crystal, symmetry, case, functional, bulk modulus K [GPa], observed
Ir3Fe, "Pm-3m, no. 221", -, GGA-PBEsol, 362, -
hexagonal cadmium(II) selenide, -, -, GGA-PBE, 45, bulk modulus = 55 GPa
GeV2C2Sn, P3m1, -, MACE-MPA-0 (machine-learned potential), 105, -
MgHgO2, Amm2, -, MACE-MPA-0 (machine-learned potential), 87, -
Sn5GeSi2, Cm, -, GFN1-xTB (tight binding), 59, -
Al3PAs2, "I-4m2, no. 119", -, PET-OMat-S (machine-learned potential), 72, -
InAlPSb, R3m, at 3 GPa, r²SCAN, 73, -
Te2Se7, "P1, no. 1", -, PET-OMAD-S (machine-learned potential), 30, -
3R-copper aluminum dioxide, -, -, LDA, 196, bulk modulus = 200 GPa (high-pressure X-ray diffraction)
GeSi2, "Imma, no. 74", -, GFN1-xTB (tight binding), 81, -
vanadium(IV) sulfide, "P-3m1, no. 164", -, rev-vdW-DF2, 51, -
YSc2N3, "I4/mmm, no. 139", -, PET-MAD-S 1.6 (machine-learned potential), 167, -
Co6PtNi, P4/mmm, -, EAM (force field), 181, -
V2Ba3O7, "I4/mmm, no. 139", -, GGA-PBE, 111, -
CsCl-type thallium monobromide, -, -, GGA-PBEsol, 27, bulk modulus = 21.6 GPa
copper, -, -, vdW-DF-cx, 156, "bulk modulus = 140 GPa (293 K, soft)"
AlScCu2O4, "P2/m, no. 10", -, GGA-PBEsol, 162, -
Au4Li, R-3m, -, PET-MAD-S 1.6 (machine-learned potential), 103, -
ordered Si0.5Ge0.5O2, "I-4m2, no. 119", -, MACE-MPA-0 (machine-learned potential), 179, -
Mg3B5C, "Amm2, no. 38", -, PET-OMAD-S (machine-learned potential), 163, -
Al3P2As, "Imm2, no. 44", -, GFN1-xTB (tight binding), 69, -
MnKSb, "P4/nmm, no. 129", -, PET-OMat-S (machine-learned potential), 24, -
Ni2GeSi, Pmc21, -, SevenNet-0 (machine-learned potential), 148, -
In4Pt, "Im-3m, no. 229", -, LDA, 78, -
L12 Pt3Ag, -, -, GGA-PBE, 204, -
hafnium oxysulfide, "P2_13, no. 198", -, GGA-PBE, 138, -
ordered CaSe0.75Te0.25, "Cm, no. 8", -, MACE-MPA-0+D3(BJ) (machine-learned potential), 32, -
Y3InN4, R-3m, -, GGA-PBEsol, 172, -
CoMo3, "P4/mmm, no. 123", -, PET-OMat-S (machine-learned potential), 230, -
Sn2NiPtTi2, "R3m, no. 160", -, MACE-MPA-0 (machine-learned potential), 130, -
Al2RhRu, "Fm-3m, no. 225", -, GGA-PBEsol, 218, -
platinum, -, -, r²SCAN, 272, bulk modulus = 277 GPa (equation of state from compression to 100 GPa)